Computed values

| crystal | space group | case | theory | remark | highest phonon wavenumber at q = 0 (without LO–TO splitting) [cm⁻¹] | experiment |
|---|---|---|---|---|---|---|
| zirconium germanate | P-42_1m | - | SevenNet-l3i5 (machine-learned potential) | without LO-TO splitting | 776 | ZrGeO4 (I41/a): highest zone-centre phonon 802 cm⁻¹ (powder, Raman spectroscopy) |
| CdMnSe2 | R3m | - | PET-OMat-S (machine-learned potential) | not the ground state; without LO-TO splitting | 203 | - |
| InGaPAs | R3m | -0.75% uniaxial strain along [0001] | PET-OMat-S (machine-learned potential) | without LO-TO splitting | 306 | - |
| AuInTe2 | P3m1 | - | PET-OMat-S (machine-learned potential) | without LO-TO splitting | 159 | - |
| Sr3VMnO8 | R3m | - | PET-OMat-S (machine-learned potential) | without LO-TO splitting | 864 | - |
| rock salt hafnium nitride | Fm-3m | - | LAK | without LO-TO splitting | 489 | - |
| MgZnO2 | Pmn21 | -3% uniaxial strain along [010], other dimensions held | MACE-MPA-0 (machine-learned potential) | without LO-TO splitting | 543 | - |
| Mg2CdZnS4 | P4/mmm | - | SevenNet-l3i5 (machine-learned potential) | without LO-TO splitting | 262 | - |
| AuAlTe2 | R-3m | - | PET-OMAD-S (machine-learned potential) | without LO-TO splitting | 223 | - |
| Cd4S2SeTe | R3m | - | PET-OMAD-S (machine-learned potential) | without LO-TO splitting | 287 | - |
| InGa4AlAs6 | P3m1 | - | PET-OMat-S (machine-learned potential) | without LO-TO splitting | 349 | - |
| In5Al3N4P4 | P3m1 | - | PET-OMAD-S+D3(BJ) (machine-learned potential) | without LO-TO splitting | 722 | - |
| SmO | Fm-3m | at 12 GPa | SevenNet-l3i5 (machine-learned potential) | without LO-TO splitting | 316 | - |
| InScNAs | P3m1 | - | DFT (LDA) | without LO-TO splitting | 482 | - |
| GePbCSn | P3m1 | - | SevenNet-l3i5 (machine-learned potential) | without LO-TO splitting | 509 | - |
| pyrite-type palladium diselenide | - | - | PET-OMAD-S (machine-learned potential) | without LO-TO splitting | 191 | PdSe2 (orthorhombic puckered pentagonal layered, Pbca): highest zone-centre phonon 271.5 cm⁻¹ (300 K, Raman) |
| magnesium hafnate | R3c | - | DFT-PBE | without LO-TO splitting | 743 | - |
| AgAl3 | Pm-3m | - | MACE-MPA-0 (machine-learned potential) | without LO-TO splitting | 265 | - |
| CsCl-type ScRu | - | -2.4% uniaxial strain along [001] | MACE-MPA-0 (machine-learned potential) | without LO-TO splitting | 174 | - |
| Hf2SSe3 | P-3m1 | P-3m1 order with 25% unlike pairs | PET-OMat-S+D3(BJ) (machine-learned potential) | without LO-TO splitting | 305 | - |
| wurtzite silicon carbide | - | -1.5% biaxial strain in the (0001) plane | CHGNet 0.3.0 (machine-learned potential) | without LO-TO splitting | 635 | unstrained SiC (3-layer polytype, F-43m): highest zone-centre phonon 795 cm⁻¹ (Raman) |
| rock salt lutetium bismuthide | Fm-3m | +1.6% uniaxial strain along [111], other dimensions held | MACE-MPA-0 (machine-learned potential) | without LO-TO splitting | 111 | - |
| w-aluminum nitride | - | - | DFT-PBEsol | without LO-TO splitting | 718 | AlN (F-43m): highest zone-centre phonon 646 cm⁻¹ (film, infrared spectroscopic ellipsometry) |
| Sn2Si2SO7 | Cm | - | SevenNet-l3i5 (machine-learned potential) | without LO-TO splitting | 997 | - |
| Ge2STe | Pm | - | DFT-PBEsol | without LO-TO splitting | 243 | - |
| In3AlAs3Bi | Amm2 | - | PW91 | without LO-TO splitting | 286 | - |
| CdZn7S8 | P3m1 | - | DFT-r2SCAN | without LO-TO splitting | 348 | - |
| CdTi2SiO6 | P-3m1 | - | PET-OMat-S (machine-learned potential) | without LO-TO splitting | 745 | - |
| C15 HfZn2 | Fd-3m | - | PET-OMat-S (machine-learned potential) | without LO-TO splitting | 275 | - |
| MgZnSbI | P3m1 | - | DFT-PBEsol | without LO-TO splitting | 292 | - |
| BeCdSSe | R3m | - | DFT-PBEsol | without LO-TO splitting | 581 | - |
| Al5PAs4 | I-4 | - | DFT-PBEsol | without LO-TO splitting | 406 | - |